{"compound": "tungsten dioxide", "space_group": "No. 205", "method": "r2SCAN", "bulk modulus B0 [GPa]": 315}
{"compound": "MgCdZn2O4", "space_group": "Amm2", "method": "PBE", "bulk modulus B0 [GPa]": 104}
{"compound": "MnFe4Pd5", "space_group": "No. 10", "method": "MACE-MPA-0 (machine-learned potential)", "bulk modulus B0 [GPa]": 160}
{"compound": "LaYP2", "space_group": "No. 123", "method": "LDA", "bulk modulus B0 [GPa]": 88}
{"compound": "zinc-blende ZnSe", "space_group": "F-43m", "method": "PBEsol", "bulk modulus B0 [GPa]": 66, "experimental value": "bulk modulus = 62.4 GPa"}
{"compound": "Ca2TiPtO6", "space_group": "No. 12", "method": "MACE-MPA-0+D3(BJ) (machine-learned potential)", "bulk modulus B0 [GPa]": 171}
{"compound": "ordered Mg0.25Cd0.5Zn0.25Te", "space_group": "No. 8", "method": "MACE-MPA-0+D3(BJ) (machine-learned potential)", "bulk modulus B0 [GPa]": 42}
{"compound": "Ba2ZrGeO6", "space_group": "Amm2", "system": "on the lattice of Pb2ZrGeO6", "method": "r²SCAN+rVV10", "bulk modulus B0 [GPa]": 142}
{"compound": "WNbCo6", "space_group": "P-6m2", "method": "MACE-MPA-0 (machine-learned potential)", "bulk modulus B0 [GPa]": 249}
{"compound": "ordered In0.5Al0.5BN2", "space_group": "No. 156", "method": "PET-OMAD-S (machine-learned potential)", "bulk modulus B0 [GPa]": 217}
{"compound": "Hg2STe", "space_group": "P3m1", "method": "Stillinger-Weber (force field)", "bulk modulus B0 [GPa]": 50}
{"compound": "Ru2Al9", "space_group": "P21/c", "method": "PBE", "bulk modulus B0 [GPa]": 99}
{"compound": "RbK5Br6", "space_group": "No. 12", "method": "PBEsol", "bulk modulus B0 [GPa]": 15}
{"compound": "Rb3Cl2Br", "space_group": "No. 187", "method": "PBE", "bulk modulus B0 [GPa]": 13}
{"compound": "Pt2Bi2Te5", "space_group": "P-3m1", "method": "LDA", "bulk modulus B0 [GPa]": 70}
{"compound": "cadmium sulfide", "space_group": "No. 194", "method": "PBEsol", "bulk modulus B0 [GPa]": 82, "experimental value": "CdS (greenockite, P63mc): bulk modulus = 62.7 GPa (single crystal, 298 K, adiabatic)"}